Simulation summary

[r²SCAN] Mg2Be3S4Se in Imm2: mean atomic volume = 18.0 A^3/atom
[r²SCAN] Cd5S2Te3 in Imm2: mean atomic volume = 30.9 A^3/atom
[LDA] Ti4CN3 in Cmmm: mean atomic volume = 9.3 A^3/atom
[SevenNet-0 (machine-learned potential)] BeCd3Te4 in P3m1: mean atomic volume = 32.5 A^3/atom
[HSE06] MoZn5 in Cmmm: mean atomic volume = 14.4 A^3/atom
[r²SCAN] FeSi-type ruthenium monosilicide, +1% uniaxial strain along [110]: mean atomic volume = 13.1 A^3/atom
[HSE06] TiTaPdAl3 in Amm2: mean atomic volume = 15.6 A^3/atom
[r²SCAN] Mo2SiP in P4mm: mean atomic volume = 13.8 A^3/atom
[HSE06] NbSiBi in P4/nmm: mean atomic volume = 19.2 A^3/atom
[PBEsol] Cs2AuAs in Cmcm, +0.75% biaxial strain in the (001) plane: mean atomic volume = 35.3 A^3/atom
[HSE06+D3] AlSeCl in P-1: mean atomic volume = 27.6 A^3/atom
[LDA] AlB3N4 in P-43m: mean atomic volume = 6.8 A^3/atom
[r²SCAN] Ga2Al2BP5 in R3m, +1% biaxial strain in the (10-10) plane: mean atomic volume = 19.0 A^3/atom
[optB88-vdW] CaPt4Ag in F-43m: mean atomic volume = 18.2 A^3/atom
[HSE06] CaCuPtSi2 in I-4m2, +1.2% biaxial strain in the (001) plane: mean atomic volume = 17.1 A^3/atom
[MACE-MPA-0 (machine-learned potential)] ZnPbF6 in R-3, +2% uniaxial strain along [1-100]: mean atomic volume = 15.7 A^3/atom [experimental value: unstrained ZnPbF6 (R-3): volume = 13.86 Å³/atom (diffraction)]
[BEEF-vdW] Ba2SrH3O3Br3 in R3, -1% uniaxial strain along [11-20]: mean atomic volume = 22.6 A^3/atom
[PET-OMat-S+D3(BJ) (machine-learned potential)] ordered Cd0.4Zn0.6S0.4Te0.6 in R3m: mean atomic volume = 26.9 A^3/atom
[PBEsol] TiNbCoSi2 in I-4m2, at 2.5 GPa: mean atomic volume = 14.7 A^3/atom
[MACE-MPA-0 (machine-learned potential)] BeCuAgGeTe4 in I-4: mean atomic volume = 28.0 A^3/atom
[PBEsol] Sc3Pd2Zn in P4/mmm: mean atomic volume = 17.6 A^3/atom
[PBEsol] Y2PdZnAl4 in Amm2: mean atomic volume = 18.4 A^3/atom
[PBEsol] chalcopyrite magnesium germanium arsenide, at 3 GPa: mean atomic volume = 23.4 A^3/atom
[PBEsol] ordered Sn0.375Si0.125Ge0.5 in P-43m: mean atomic volume = 26.6 A^3/atom